Simulation summary

formula & space group & system & measured & theory & remark & result \\
\hline
KTaN$_2$ & I$\bar{4}$2d & neutral oxygen interstitial ($\mathrm{O_{i}}$), periodic cell with 32 atoms & undoped KTaN2 (Pbca): band gap 2.5 eV (powder, diffuse reflectance) & RS-DDH & - & theoretical widest gap near the Fermi level 4.099 eV; theoretical gap between filled and empty levels 4.099 eV \\
Sr2CuO2Cl & R-3m & - & - & N12-SX & - & theoretical widest gap near the Fermi level 4.160 eV; theoretical gap between filled and empty levels 4.160 eV \\
VCrFe$_2$ & F$\bar{4}$3m & - & - & PBEsol+DMFT & - & largest lasting moment of a d shell in the paramagnet 1.351 μB; largest instantaneous moment of a d shell 2.138 μB \\
IrRh & P4/mmm & neutral rhodium vacancy ($\mathrm{V_{Rh}}$), iridium-rich, 32 atoms/cell & - & PET-MAD-S 1.6 (machine-learned potential) & - & formation energy 1.96 eV \\
TaMn$_2$S$_6$ & C2/m & two-dimensional crystal, 1-layer slab & - & rVV10 & - & density of states within about 0.2 eV of the Fermi level 0.404 states/eV per atom; spin polarisation near the Fermi level -83.35 %; largest spin moment on one atom 2.535 μB \\
Mn$_7$CrCo & Fmm2 & - & - & r2SCAN & - & volume 10.5 Å³ per atom \\
BaSrSi(100) surface & Pnma & thickness t = 12.6 Å & - & HISS+SOC & doubtful: it includes the strain energy of another functional's geometry & surface energy 0.52 J/m² \\
Tl$_2$SeI$_4$(101) surface & I4/mmm & thickness t = 5.9 Å & - & r2SCAN & - & theoretical smallest direct gap 1.663 eV \\
Ba6NO3F2 & C2/m & (010) surface, 11.7 Å film & - & vdW-DF-C09 & doubtful: it includes the strain energy of another functional's geometry & surface energy 0.82 J/m² \\
Rh$_2$Ge(100) surface & Pnma & thickness t = 8.1 Å & - & r2SCAN+SOC & doubtful: it includes the strain energy of another functional's geometry & surface energy 1.87 J/m² \\
Fe$_3$Pt(0001) surface & R$\bar{3}$m & thickness t = 4.3 Å & - & PET-OMat-S (machine-learned potential) & - & surface energy 2.23 J/m² \\
orthorhombic BeSiN2 & Pna21 & Ge substituting for Be, 1 in 8 & - & r2SCAN+rVV10 & - & theoretical widest gap near the Fermi level 2.667 eV; theoretical gap between filled and empty levels 1.733 eV \\
elpasolite Rb$_2$NaNiF$_6$(110) surface & - & thickness t = 5.9 Å & - & r2SCAN & doubtful & magnetic moment 0.10 μB per atom \\
Ga$_4$Al$_3$N$_7$ & Cm & boron on the gallium site ($\mathrm{B_{Ga}}$) (site 4 of 4), substitution level 1/8 & - & optB88-vdW & doubtful: it includes the strain energy of another functional's geometry & substitution energy 0.12 eV \\
HfRuPtSi2 & I-4m2 & neutral Hf-on-Ru antisite, 45-atom cell & - & TASK & - & density of states within about 0.4 eV of the Fermi level 0.326 states/eV per atom \\
TiVO$_3$ & R3c & - & - & HSE06 & not the ground state & theoretical band gap 0.71 eV \\
Ir$_8$Pt(100) surface & I4/mmm & thickness t = 12.2 Å & - & HSE06 & - & theoretical band gap 0.00 eV \\
Cr$_{23}$C$_6$ & Fm$\bar{3}$m & lutetium on the chromium site ($\mathrm{Lu_{Cr}}$) (3-fold site), substitution level 1/23 & - & r2SCAN & - & lattice constant a 10.62 Å; mean distance from the doped site to its 3 nearest neighbours 2.293 Å; change in volume per atom 4.009 % \\
Pb$_2$TiRuO$_6$ & Pm & - & - & HSE06+D3 & - & hole mass (harmonic mean over directions) 1.088 m_e \\
Pt$_3$Sn$_2$(001) surface & Pnma & thickness t = 8.8 Å & - & r2SCAN & - & surface energy 0.87 J/m² \\
yttrium(III) iodide & R$\bar{3}$ & two-dimensional crystal, 1-layer slab & - & r2SCAN+D3(BJ) & - & electron affinity 3.46 eV \\
Fe$_5$Co$_6$Ga(001) surface & Immm & thickness t = 17.9 Å & - & SevenNet-l3i5 (machine-learned potential) & - & surface energy 2.27 J/m² \\
NbMo & Fd-3m & (110) surface, 9.0 Å film & - & HSE06 & doubtful: it includes the strain energy of another functional's geometry & surface energy 2.76 J/m² \\
Mg2Si & P-62m & (10-10) surface, 6.1 Å film & - & r2SCAN & - & work function 3.96 eV \\
ordered Mg$_{0.5}$Zn$_{0.5}$Te & Fdd2 & - & - & HSE06 & - & electron effective mass 0.15 electron masses \\
MgZnSiO$_4$ & Cm & neutral silicon vacancy ($\mathrm{V_{Si}}$) (site 2 of 2), 28 atoms per supercell, pure elements as reference & - & r2SCAN & - & formation energy 12.40 eV \\
ordered Ga$_{0.4}$Al$_{0.6}$Sb & I$\bar{4}$m2 & neutral antimony vacancy ($\mathrm{V_{Sb}}$) (next to 4 Ga), 30 atoms per supercell, pure elements as reference & - & r2SCAN+D3(BJ)-ATM & doubtful: it includes the strain energy of another functional's geometry & formation energy 3.49 eV \\
RuCo2Cu & P4/mmm & neutral Co vacancy, 32-atom cell & - & PBEsol & - & density of states within about 0.4 eV of the Fermi level 1.208 states/eV per atom; spin polarisation near the Fermi level -27.33 %; net spin moment of the cell 34.76 μB; largest spin moment on one atom 1.724 μB \\
cadmium selenide & Fm$\bar{3}$m & - & - & PBEsol & - & density of states within about 0.4 eV of the Fermi level 0.332 states/eV per atom \\
Ti$_6$Ir$_7$Al$_{16}$ & Fm$\bar{3}$m & neutral titanium vacancy ($\mathrm{V_{Ti}}$), 29 atoms per supercell, pure elements as reference & - & MACE-MPA-0 (machine-learned potential) & - & formation energy 2.15 eV \\
K2GeF6 & Fm-3m & (110) surface, 5.8 Å film & - & PBEsol & - & ionization energy 8.58 eV \\
Cd$_6$S$_5$Se & R3 & neutral native sulfur interstitial ($\mathrm{S_{i}}$), periodic cell with 24 atoms & - & r2SCANh & - & theoretical widest gap near the Fermi level 1.880 eV; theoretical gap between filled and empty levels 1.880 eV \\